Calculations on SrPdCuP2 in I-4m2 with DFT-r2SCAN yield a volume of 17 Å³ per atom. Experiment gives Ba3Lu2Zn5O11 (F-43m) a volume of 14.49 Å³/atom (diffraction). Calculations on Ba3Lu2Zn5O11 in F-43m with DFT-r2SCAN yield a volume of 14 Å³ per atom. Experimentally, C8H14N18 (P21/c) has a volume of 9.83 Å³/atom (200 K, diffraction). Calculations on C8H14N18 in P21/c with r²SCAN+rVV10 yield a volume of 9 Å³ per atom. With DFT-r2SCAN, we obtain for Mn24Fe5 in Fmm2 a volume of 14 Å³ per atom. Calculations on RbAlP2S7 in C2 with r²SCAN+rVV10 yield a volume of 24 Å³ per atom. With r²SCAN+rVV10, we obtain for GaZr2Te4 in C2/m a volume of 31 Å³ per atom. With DFT-r2SCAN, we obtain for Ba6PdAg2 in P21/c a volume of 46 Å³ per atom. With DFT-r2SCAN, we obtain for Ca2Pd5Zn2Sb in P4/mbm a volume of 18 Å³ per atom. With DFT-r2SCAN, we obtain for Fe2Rh4InAl in P4/mmm a volume of 14 Å³ per atom. With DFT-r2SCAN, we obtain for Ag2In8Sn3 in C2/m a volume of 27 Å³ per atom. With r²SCAN+rVV10, we obtain for La2InTe in Pmmm a volume of 34 Å³ per atom. With DFT-r2SCAN, we obtain for LiSr2TcH6 in P-3m1 a volume of 12 Å³ per atom. Calculations on BaNi6Al12 in R-3m with DFT-r2SCAN yield a volume of 16 Å³ per atom. Calculations on Ca3Pd8Pt in R-3m with DFT-r2SCAN yield a volume of 18 Å³ per atom. With DFT-r2SCAN, we obtain for Mg6GaSi2 in Immm a volume of 20 Å³ per atom. Calculations on Li3AuO2 in P42/mnm with DFT-r2SCAN yield a volume of 12 Å³ per atom. With r²SCAN+rVV10, we obtain for PaHSeI in R3m a volume of 25 Å³ per atom. Calculations on Ca2Ag6P5 in I4/mmm with DFT-r2SCAN yield a volume of 19 Å³ per atom. With r²SCAN+U, we obtain for Ba2ThPuO6 in C2/m a volume of 18 Å³ per atom. Measurements on RbY(TeO3)2 (Pnma) find a volume of 17.90 Å³/atom (298 K, diffraction). With DFT-r2SCAN, we obtain for RbY(TeO3)2 in Pnma a volume of 18 Å³ per atom. With r²SCAN+rVV10, we obtain for K2BaPbBi2 in Pmc21 a volume of 40 Å³ per atom. With DFT-r2SCAN, we obtain for Mg2Rh2IrZn5 in P4/mbm a volume of 15 Å³ per atom. Calculations on Ca2LaCu2Al7 in R-3m with DFT-r2SCAN yield a volume of 19 Å³ per atom. Calculations on ZrCrGe2 in Pbam with DFT-r2SCAN yield a volume of 17 Å³ per atom.